orthorhombic FeNbMo2Se8 (space group Pmm2, no. 25) by r²SCAN+rVV10 -> volume per atom 20.7 Å³/atom
Cd2Ge7O16 (space group P-4b2) by r²SCAN -> volume per atom 11.9 Å³/atom; vs expt.: volume = 11.85 Å³/atom (diffraction)
cubic Sc2ZnIn (space group Fm-3m, no. 225) by r²SCAN -> volume per atom 20.5 Å³/atom
LiPdH (space group P4/mmm) by r²SCAN -> volume per atom 10.1 Å³/atom
HfZrCTe (space group P-3m1) by r²SCAN -> volume per atom 17.9 Å³/atom
orthorhombic Fe2Se (space group Cmcm, no. 63) by r²SCAN+rVV10 -> volume per atom 16.8 Å³/atom
tetragonal MgAu6Ga (space group P4/mmm, no. 123) by r²SCAN -> volume per atom 17.3 Å³/atom
K3CuNi2F9 (space group C2/m) by r²SCAN+U -> volume per atom 13.0 Å³/atom
monoclinic Ta2Se9 (space group C2/c, no. 15) by r²SCAN+rVV10 -> volume per atom 25.8 Å³/atom
monoclinic Cs6Si2OS6 (space group P21/c, no. 14) by r²SCAN+rVV10 -> volume per atom 31.9 Å³/atom
orthorhombic Y2Au3Ga5 (space group Cmc21, no. 36) by r²SCAN -> volume per atom 19.0 Å³/atom
tetragonal Y2InSi2 (space group P4/mbm, no. 127) by r²SCAN -> volume per atom 21.8 Å³/atom
orthorhombic RbSr2BiO5 (space group Immm, no. 71) by r²SCAN -> volume per atom 17.2 Å³/atom
tetragonal Y2Ni3AuGe4 (space group P-4m2, no. 115) by r²SCAN -> volume per atom 16.6 Å³/atom
hexagonal CuVS2 (space group P63/mmc, no. 194) by r²SCAN -> volume per atom 16.4 Å³/atom
tetragonal Ba3Si4 (space group P42/mnm, no. 136) by r²SCAN -> volume per atom 31.4 Å³/atom
trigonal RaSr2Po3 (space group P-3m1, no. 164) by r²SCAN+rVV10 -> volume per atom 42.7 Å³/atom
monoclinic YPt3Si2 (space group C2/m, no. 12) by r²SCAN -> volume per atom 16.7 Å³/atom
Sc3ZrCo (space group C2/m) by r²SCAN -> volume per atom 20.8 Å³/atom
monoclinic Rb3Pm2TmSe6 (space group C2/m, no. 12) by r²SCAN+rVV10 -> volume per atom 30.9 Å³/atom
Zn3InAlSe6 (space group R3) by r²SCAN+rVV10 -> volume per atom 24.3 Å³/atom
monoclinic Hf2S3 (space group C2/m, no. 12) by r²SCAN -> volume per atom 19.8 Å³/atom
cubic TaVFe4 (space group F-43m, no. 216) by r²SCAN -> volume per atom 12.9 Å³/atom
monoclinic Zr2PdSb (space group P21/m, no. 11) by r²SCAN -> volume per atom 21.2 Å³/atom